DFT-PBE gives zinc-blende GaAs (space group No. 216) a theoretical largest gap near E<sub>F</sub> of 0.515 eV and a theoretical HOMO-LUMO energy gap ΔE<sub>HL</sub> of 0.515 eV. As measured, it has a band gap of 1.42 eV (cubic, direct). DFT-r2SCAN predicts that neutral V<sub>P</sub> in MgCdPI (space group No. 156) (biaxially strained by -1% in the (0001) plane (ordered-cell indices), supercell of 36 atoms) has a theoretical largest gap near E<sub>F</sub> of 0.831 eV and a theoretical HOMO-LUMO energy gap ΔE<sub>HL</sub> of 0.000 eV. PBE+D3 predicts that the lithium gold sulfide LiAuS (space group No. 70) has a theoretical largest gap near E<sub>F</sub> of 1.475 eV and a theoretical HOMO-LUMO energy gap ΔE<sub>HL</sub> of 1.475 eV. HSE06@PBE gives a neutral O interstitial in α-quartz GeO2 (space group P3221) (27-atom cell) a theoretical largest gap near E<sub>F</sub> of 4.382 eV and a theoretical HOMO-LUMO energy gap ΔE<sub>HL</sub> of 4.382 eV. As measured, undoped GeO2 (hexagonal, quartz type, P3121) has a band gap of 6.6 eV. DFT (LDA) predicts that As<sub>Se</sub> in WMoS<sub>2</sub>Se<sub>2</sub> (space group No. 187) (1 of 8 replaced) (remark: doubtful) has a theoretical largest gap near E<sub>F</sub> of 0.291 eV. As measured, WMoS2Se2 (alloy, P63/mmc) has an optical gap of 1.74 eV (nanostructure, UV-Vis absorbance). DFT-PBEsol gives neutral V<sub>O</sub> (3-fold site) in M-YNbO<sub>4</sub> (simulation box of 24 atoms) a theoretical largest gap near E<sub>F</sub> of 2.755 eV and a theoretical HOMO-LUMO energy gap ΔE<sub>HL</sub> of 0.731 eV. In the lab, undoped YNbO4 (monoclinic fergusonite, C2/c) shows a band gap of 4.55 eV (powder, UV-vis diffuse reflectance). HSE06@PBE gives the cadmium zinc selenide CdZnSe<sub>2</sub> (space group No. 156) a theoretical largest gap near E<sub>F</sub> of 1.619 eV and a theoretical HOMO-LUMO energy gap ΔE<sub>HL</sub> of 1.619 eV. Experimentally, CdZnSe2 (alloy, F-43m) has a band gap of 2.1 eV (experimental value quoted from Adachi's 2009 compilation). MS2 predicts that wurtzite AlN (space group P63mc) has a theoretical largest gap near E<sub>F</sub> of 4.353 eV and a theoretical HOMO-LUMO energy gap ΔE<sub>HL</sub> of 4.353 eV. In the lab, it shows a band gap of 6.2 eV (adamantine, 300 K). DFT-PBE gives neutral V<sub>O</sub> (site 3 of 4) in cadmium zinc oxide CdZn<sub>3</sub>O<sub>4</sub> (space group No. 156) (simulation box of 32 atoms) a theoretical largest gap near E<sub>F</sub> of 1.000 eV and a theoretical HOMO-LUMO energy gap ΔE<sub>HL</sub> of 1.000 eV. As measured, CdZn3O4 (alloy, P63mc) has a band gap of 2.46 eV (film, near-band-edge luminescence). DFT-HSE06 gives YSc2Ga2N5 (space group R-3m) a theoretical largest gap near E<sub>F</sub> of 2.089 eV and a theoretical HOMO-LUMO energy gap ΔE<sub>HL</sub> of 2.089 eV. HSE06@PBE predicts that a neutral Te-on-S antisite in Ge3SSeTe (space group Cm) (under -1.5% of biaxial strain in the (11-20) plane, 24-atom cell) has a theoretical largest gap near E<sub>F</sub> of 0.598 eV and a theoretical HOMO-LUMO energy gap ΔE<sub>HL</sub> of 0.598 eV. DFT-PBE gives WMoSeTe3 (space group P3m1) a theoretical largest gap near E<sub>F</sub> of 0.806 eV and a theoretical HOMO-LUMO energy gap ΔE<sub>HL</sub> of 0.806 eV.